With PBEsol, we obtain for tetragonal YTiRh₂ [P4/mmm, #123] a lowest optical-branch frequency at the BZ center (negative for an imaginary mode) of 100.9 cm⁻¹, a 300 K lattice-scattering resistivity in the basal plane of 31.82 micro-ohm cm, a phonon-limited resistivity along the c axis at 300 K of 36.90 micro-ohm cm, a λe-ph of 0.541 and an electron mean free path at 300 K of 4.221 nm. With DD-r2SCANH, we obtain for trigonal Li₂SrTe₂ [P3̄m1, #164] a computed E_gap of 3.72 eV. Experiment gives MgMoO4 (C2/m) an optical gap of 4.97 eV (the energy at which the edge's Urbach tails converge, from 100 to 500 K, by optical absorption, on a single crystal). With DD-RSH-CAM, we obtain for wolframite-type magnesium molybdate (at 4 GPa) a computed smallest valence-to-conduction band gap at the same k-point of 5.132 eV. Calculations on cubic Sr₂CdH₆ [Fm3̄m, #225] with r2SCAN+D3(BJ) yield a static dielectric constant ε0 of 24.9.